Computed values

Task: estimate the rev-vdW-DF2 result for Li2N3 in C2/m.
Answer: density of states within about 0.2 eV of the Fermi energy 0.090 states/eV per atom

Q: What does DFT (LDA) give for monoclinic In2 N4 Sc1 Y1 in #10?
A: The mean atomic volume is 12 Å³ per atom.

Task: estimate the DFT (PBEsol) result for In2GaAl3N6 in Cm.
Answer: lattice parameter a 12.05 angstrom, unit-cell parameter b 3.244 angstrom, c-axis length 7.699 angstrom, crystallographic density Dx 5.302 g/cm³, average nearest-neighbour interatomic distance 1.936 angstrom and angle between the a and c axes of the conventional cell 104.9 °

Task: estimate the DFT (PBEsol) result for LiSrIn3P4 in P-43m.
Answer: harmonic average of the effective mass of holes over crystal directions 0.169 m0, arithmetic mean of the Voigt and Reuss shear moduli 13.41 GPa, polycrystalline Young's modulus (Hill) 37.07 GPa, C11 71.40 GPa and C12 43.13 GPa

Task: estimate the revPBE+D3(BJ) result for cubic ordered HgSe0.75S0.25 in #215 (under biaxial strain of -1.2% in the (001) plane).
Answer: computed band-gap energy 0.0 eV

Task: estimate the DFT (PBE) result for monoclinic Ge1 O6 Si2 in #5 (under biaxial strain of +1.5% in the (001) plane).
Answer: lattice parameter a 8.939 angstrom, unit-cell parameter b 5.080 angstrom, c-axis length 5.543 angstrom, crystallographic density Dx 2.966 g/cm³, average nearest-neighbour interatomic distance 1.645 angstrom and shortest bond length from Si to its first coordination sphere 1.628 angstrom

In experiments on unstrained PbTiO3 (I4/m), the volume is 14.65 Å³/atom (293 K, diffraction).
Q: What does DFT (PBE) give for pre-perovskite PbTiO3 in #87 (under biaxial strain of -0.75% in the (110) plane)?
A: The mean atomic volume is 15 Å³ per atom.

Task: estimate the DFT (PBEsol) result for WC-type VN in #187 (+1% uniaxial deformation along [1-100]) (remark: doubtful).
Answer: density of states within about 0.2 eV of the Fermi energy 0.159 states/eV per atom

Q: What does DFT (PBE) give for Li2TiF6 in P42/mnm (remark: without LO-TO splitting)?
A: The highest phonon wavenumber at q = 0 (without LO–TO splitting) is 686 cm⁻¹.

Q: What does PBE+U give for cubic Ag1 Cr1 F6 Tl2 in #225?
A: The mean atomic volume is 17 Å³ per atom.

Task: estimate the PET-OMat-S (machine-learned potential) result for orthorhombic ordered Sc0.5In0.5N in #65.
Answer: min. optical phonon freq. at Γ (imag. as negative) 108.4 cm⁻¹

Task: estimate the BLYP result for CoAl5 in R-3c.
Answer: density of states within about 0.4 eV of the Fermi energy 0.561 states/eV per atom